La3Lu4YO12 [Pm] was studied in DFT-r2SCAN, where its density equals 8.09 g/cm³, its energy above competing phases equals 25 meV/atom and its cohesive energy equals 7.15 eV/atom.
LuTiSn [#139] was studied in DFT-r2SCAN, where its volume equals 23.2 Å³/atom.
Within DFT-PBE, GdLuO₃ [#148] is found to have a formation energy of -3.44 eV/atom.
BiOF [P-62m] was studied in DFT-HSE06, where its calculated band gap equals 2.05 eV. As measured, BiOF (P4/nmm) has a band gap of 3.64 eV.
KVO₃ [#57] was studied in DFT-HSE06, where its calculated band gap equals 4.66 eV. As measured, it has a band gap of 3.1 eV (powder, 295 K, diffuse reflectance).
Within r2SCAN+U, RbVBr₃ [#194] is found to have a spin polarisation of a current along its best direction of 0.0 %, a largest altermagnetic splitting of 0.00 eV, a mean altermagnetic splitting of 0.000 eV and a lead of the best altermagnetic order over the best other of -0.7 meV per magnetic atom.
Gd₂ZnSeS₃ [#7] was studied in DFT-PBE, where its formation energy equals -1.64 eV/atom.
SrZnAsH [#156] was studied in DFT-r2SCAN, where its net magnetic moment equals 0.00 μB/atom.
NaLu₂PS₂ [#166] was studied in DD-r2SCANH with spin-orbit coupling, where its excess of the least direct gap over the band gap by DD-r2SCANH equals 1.17 eV.
MnP₄ [#15] was studied in r2SCAN+rVV10 (remark: the magnetic order is undecided), where its net magnetic moment equals 0.00 μB/atom.
Hf3Ta2Ir3 [P63/mcm] was studied in DFT-PBEsol, where its formation energy equals -0.71 eV/atom.
RbAg3Te2 [C2/m] was studied in DFT-r2SCAN, where its density equals 6.33 g/cm³, its energy above competing phases equals -31 meV/atom and its cohesive energy equals 2.79 eV/atom.
Within r2SCAN+D3, Cd4GaSbTe4 [R3m] is found to have a net magnetic moment of 0.00 μB/atom.
La₂MgMnO₆ [#148] was studied in r2SCAN+U, where its largest atomic moment equals 2.57 μB, its magnetisation equals 0.00 T and its lead of parallel spins over the best other order equals -3 meV per magnetic atom.
Within r2SCAN+U, Mn3Fe2F12 [R-3] is found to have a density of 3.86 g/cm³ and an energy above competing phases of 47 meV/atom.
Within DFT-r2SCAN, Pd5PtSn3 [P63/mcm] is found to have a net magnetic moment of 0.00 μB/atom.
Within DFT-r2SCAN, Cs₂Pd₃S₄ [#69] is found to have a density of 4.87 g/cm³, an energy above competing phases of -98 meV/atom and a cohesive energy of 3.73 eV/atom. Experimentally, Cs2Pd3S4 (C2/m) has a density of 5.07 g/cm³ (X-ray).
CaSnO₃ [#62] was studied in DFT-r2SCAN, where its formation energy equals -2.42 eV/atom.
LiEuOSe [P4/nmm] was studied in DFT-r2SCAN (remark: the magnetic order is undecided), where its net magnetic moment equals 1.50 μB/atom.
K₃Au₃Sb₂ [#166] was studied in DFT-HSE06, where its calculated least direct gap equals 1.42 eV.
Cs₂CdF₄ [#139] was studied in PBE0, where its band gap by PBE0 equals 6.87 eV.
Fe₂V₄O₁₃ [#14] was studied in r2SCAN+U, where its net magnetic moment equals 0.00 μB/atom.
Within r2SCAN+rVV10, NaPt2Se3 [R-3m] is found to have a density of 8.01 g/cm³, an energy above competing phases of 11 meV/atom and a cohesive energy of 4.21 eV/atom.
Within DFT-r2SCAN, AcIr₄B₄ [#86] is found to have a formation energy of -0.58 eV/atom.